r²SCAN gives MgPtGa in F-43m an E_form of -0.69 eV/atom.

r²SCAN gives barium titanium oxide in P6_3mc, no. 186 an E_form of -3.40 eV/atom. As measured, BaTiO3 (P4mm) has a formation enthalpy of -1659.8 kJ/mol, or -3.4405 eV/atom (298 K).

r²SCAN gives Ag3 Mg2 in P2/m, no. 10 an E_form of -0.14 eV/atom.

r²SCAN gives Os3 Pt1 in P6_3/mmc, no. 194 an E_form of 0.17 eV/atom.

r2SCAN+rVV10 predicts that KNi2S3 in R-3m has an E_form of -0.74 eV/atom.

r²SCAN gives B1 Ir1 S3 in C2/c, no. 15 an E_form of -0.38 eV/atom.

r2SCAN+rVV10 gives Ag1 Cr1 Cs2 I6 in P-3m1, no. 164 an E_form of -1.04 eV/atom.

rev-vdW-DF2 predicts that Cl4 O4 S3 in P1, no. 1 has an E_form of -0.69 eV/atom.

r2SCAN+U+rVV10 gives Mn4NBr5 in I-4 an E_form of -0.90 eV/atom.

r²SCAN predicts that Ba1 S6 V3 in P-31m, no. 162 has an E_form of -1.41 eV/atom.

r²SCAN predicts that Li1 Sc1 Sn2 Zn2 in P3m1, no. 156 (spin polarisation off) has an E_form of -0.41 eV/atom.

r2SCAN+rVV10 predicts that BaSrOI2 in Ima2 has an E_form of -2.46 eV/atom.

PBE+U predicts that Cl6 Cs2 Mn1 Pd1 in I4/mmm, no. 139 has an E_form of -1.57 eV/atom.

r2SCANh predicts that Lu2 O8 Ti1 W1 in P2, no. 3 has an E_form of -3.31 eV/atom.

r²SCAN gives strontium diazide in I4/mcm, no. 140 an E_form of -0.18 eV/atom. In the lab, Sr(N3)2 (Fddd) shows a formation enthalpy of 7.2 kJ/mol (298 K).

r2SCAN+U predicts that potassium digermanate in Pbcn, no. 60 (spin polarisation off) has an E_form of -1.96 eV/atom.

r2SCAN+rVV10 gives La2TiSeS4 in Pmc21 an E_form of -2.11 eV/atom.

r²SCAN predicts that Ba2VO3N in Pnma has an E_form of -2.64 eV/atom.

r2SCAN+U gives F3 Mn2 in P-3m1, no. 164 an E_form of -2.50 eV/atom.

r2SCAN+U predicts that FeV2O6 in C2/m has an E_form of -2.19 eV/atom. Measurements on FeV2O6 (phase not stated) find a formation enthalpy of -1899 kJ/mol, or -2.187 eV/atom (298 K).

r2SCAN+rVV10 predicts that Cu1 I3 Mg1 in P-3m1, no. 164 has an E_form of -0.81 eV/atom.

r2SCANh predicts that karrooite (MgTi2O5) in Cmcm has an E_form of -3.31 eV/atom. Experimentally, it has a formation enthalpy of -2509 kJ/mol (298 K, NIST-JANAF thermochemical tables).

GGA-PBE predicts that Cs5GdS4 in R3 has an E_form of -1.24 eV/atom.

r²SCAN gives O6 Te1 W1 in R-3, no. 148 an E_form of -1.60 eV/atom.

GGA-PBE predicts that K5 Sb1 Te1 in P4/mmm, no. 123 has an E_form of -0.66 eV/atom.

r2SCAN+rVV10 predicts that Be1 Ca1 Pt2 in P6_3/mmc, no. 194 has an E_form of -0.65 eV/atom.

r²SCAN predicts that Ni1 O3 Tc1 in R-3, no. 148 has an E_form of -1.45 eV/atom.

r²SCAN gives TiRhP in Pnma an E_form of -1.25 eV/atom.

HSEsol predicts that Li2BeF4 in I-42m has an E_form of -3.25 eV/atom. Experimentally, Li2BeF4 (R-3) has a formation enthalpy of -2274 kJ/mol (298 K).

r²SCAN gives B4 Cr3 in Immm, no. 71 an E_form of -0.37 eV/atom. In experiments on B4 Cr3 (Immm), the formation enthalpy is -281.2 kJ/mol (orthorhombic, 298 K).

r²SCAN predicts that As2 Ba2 Mn1 in Ibam, no. 72 has an E_form of -1.19 eV/atom.

r²SCAN predicts that Cs2OsCdH6 in Fm-3m has an E_form of 0.03 eV/atom.